{"formula": "trigonal C8 Rh1 Sc15", "sg": "P3m1", "xc": "r2SCAN meta-GGA", "E_form [eV per atom]": -0.51}
{"formula": "KTaO3", "sg": "Pm-3m", "xc": "r2SCANh", "E_form [eV per atom]": -2.93, "measured": "formation enthalpy -1408 kJ/mol (perovskite, powder, calorimetry)"}
{"formula": "orthorhombic Ca2 Fe1 O4", "sg": "Cmce", "xc": "r2SCAN+U", "E_form [eV per atom]": -2.53}
{"formula": "tetragonal Nb3 Te2", "sg": "I4/mmm", "xc": "vdW-DF3-opt2", "E_form [eV per atom]": -0.34}
{"formula": "tetragonal Al1 Hg2 Li1 Se4", "sg": "I-4", "xc": "r2SCAN+rVV10", "E_form [eV per atom]": -0.73}
{"formula": "Ti36In18CN17", "sg": "P-3m1", "case": "no spin", "xc": "r2SCAN meta-GGA", "E_form [eV per atom]": -1.19}
{"formula": "triclinic O32 Pb1 Si8 Zn15", "sg": "P1", "xc": "r2SCANh", "E_form [eV per atom]": -2.25}
{"formula": "stannite CuZn2InS4", "xc": "HSE06 hybrid DFT", "E_form [eV per atom]": -0.80}
{"formula": "orthorhombic Ba3 O4 Zn1", "sg": "Pnma", "xc": "r2SCAN+rVV10", "E_form [eV per atom]": -2.52}
{"formula": "orthorhombic Ca2 Cu1 O3", "sg": "Immm", "xc": "r2SCAN meta-GGA", "E_form [eV per atom]": -2.42}
{"formula": "monoclinic As1 Sc6 Se5", "sg": "C2/m", "xc": "GGA-PBEsol", "E_form [eV per atom]": -1.66}
{"formula": "orthorhombic As1 S1 Sc3", "sg": "Pnma", "xc": "r2SCAN meta-GGA", "E_form [eV per atom]": -1.48}
{"formula": "monoclinic N2 O3 Zr8", "sg": "C2/m", "xc": "r2SCAN meta-GGA", "E_form [eV per atom]": -1.93}
{"formula": "La27Ir17Au", "sg": "P1", "xc": "r2SCAN meta-GGA", "E_form [eV per atom]": -0.74}
{"formula": "monoclinic Hf1 Lu16 O56 Zr15", "sg": "Cm", "xc": "r2SCAN meta-GGA", "E_form [eV per atom]": -3.68}
{"formula": "orthorhombic As1 N3 Zn2", "sg": "Cmc2_1", "xc": "r2SCAN+rVV10", "E_form [eV per atom]": -0.15}
{"formula": "orthorhombic Cl1 O2 Sb1 Sr1", "sg": "Cmcm", "xc": "r2SCAN+rVV10", "E_form [eV per atom]": -2.38}
{"formula": "tetragonal In1 Te4 Y5", "sg": "I4/m", "xc": "r2SCAN+rVV10", "E_form [eV per atom]": -1.41}
{"formula": "tetragonal Pd5 Si1 Zr1", "sg": "P4/mmm", "xc": "r2SCAN meta-GGA", "E_form [eV per atom]": -0.79}
{"formula": "monoclinic Cr1 N12 Ta11", "sg": "C2", "xc": "r2SCAN meta-GGA", "E_form [eV per atom]": -1.25}
{"formula": "monoclinic Co16 Ga1 Ru47", "sg": "Cm", "xc": "r2SCAN meta-GGA", "E_form [eV per atom]": 0.12}
{"formula": "triclinic Ca16 N1 O48 Sc1 Sn14", "sg": "P-1", "case": "NM calculation", "xc": "r2SCANh", "E_form [eV per atom]": -2.39}
{"formula": "monoclinic Pr1 S3 Si1", "sg": "P2_1/c", "xc": "r2SCAN meta-GGA", "E_form [eV per atom]": -1.58}
{"formula": "monoclinic Ce4 S4 Te3", "sg": "C2/m", "xc": "r2SCAN+rVV10", "E_form [eV per atom]": -1.99}
{"formula": "orthorhombic Cd1 Cl3 K1", "sg": "Pnma", "xc": "r2SCAN meta-GGA", "E_form [eV per atom]": -1.75, "measured": "formation enthalpy -844.7 kJ/mol (298 K, quoted from Glushko's handbook)"}
{"formula": "TiTc2", "sg": "I4/mmm", "xc": "r2SCAN meta-GGA", "E_form [eV per atom]": -0.40}
{"formula": "cubic Co7 Nb8 O48 Sr16 Zn1", "sg": "Fm-3m", "xc": "r2SCAN+U", "E_form [eV per atom]": -2.80}
{"formula": "monoclinic C36 O1 Ti30 V6", "sg": "Cm", "case": "NM calculation", "xc": "r2SCAN meta-GGA", "E_form [eV per atom]": -0.91}
{"formula": "Zr2InC MAX phase", "sg": "P63/mmc", "xc": "r2SCAN meta-GGA", "E_form [eV per atom]": -0.83}
{"formula": "monoclinic Sc3 Se1 Te2", "sg": "C2/m", "xc": "r2SCAN+rVV10", "E_form [eV per atom]": -1.48}
{"formula": "tetragonal Cd2 Hg2 Te5 Zn1", "sg": "I-4m2", "xc": "HSE06 hybrid DFT", "E_form [eV per atom]": -0.47}
{"formula": "trigonal Nb1 P18 Sb18 Sc35", "sg": "P3m1", "xc": "r2SCAN meta-GGA", "E_form [eV per atom]": -1.36}